Benchmark for Ni3TeO6 (R3)

Lattice constant a
- expt.: 5.106 Å (295 K, X-ray powder diffraction)
- expt.: 5.103 Å (diffraction)
- expt.: 5.109 Å (292 K, X-ray diffraction)
- calculated, PBEsol: 5.068 Å
- calculated, PBE: 5.143 Å
- calculated, PBE0: 5.103 Å
- calculated, MS2: 5.097 Å
- calculated, LDA: 5.009 Å
- calculated, r²SCAN+D4: 5.089 Å
- calculated, r2SCAN: 5.097 Å
- calculated, optB88-vdW: 5.136 Å
- calculated, revTPSS: 5.107 Å
- calculated, vdW-DF-cx: 5.092 Å
- calculated, r²SCAN+rVV10: 5.088 Å
- calculated, BLYP: 5.21 Å
- calculated, HSE06: 5.104 Å
- calculated, LAK: 5.157 Å

Volume
- expt.: 10.37 Å³/atom (292 K, diffraction)
- expt.: 10.34 Å³/atom (diffraction)
- calculated, AM05: 10.21 Å³/atom
- calculated, r²SCAN+rVV10: 10.24 Å³/atom
- calculated, r²SCAN0: 10.21 Å³/atom
- calculated, PBE0: 10.37 Å³/atom
- calculated, optB86b-vdW: 10.43 Å³/atom
- calculated, revPBE: 10.93 Å³/atom
- calculated, HSE06: 10.38 Å³/atom
- calculated, r2SCAN: 10.34 Å³/atom
- calculated, PBEsol: 10.19 Å³/atom
- calculated, PBE: 10.67 Å³/atom
- calculated, vdW-DF-cx: 10.3 Å³/atom
- calculated, rev-vdW-DF2: 10.46 Å³/atom
- calculated, LDA: 9.83 Å³/atom
- calculated, r²SCAN+D4: 10.26 Å³/atom

Néel temperature
- expt.: 52 K (roughly, by magnetometry, on a single crystal)
- calculated, r²SCAN+U: 33 K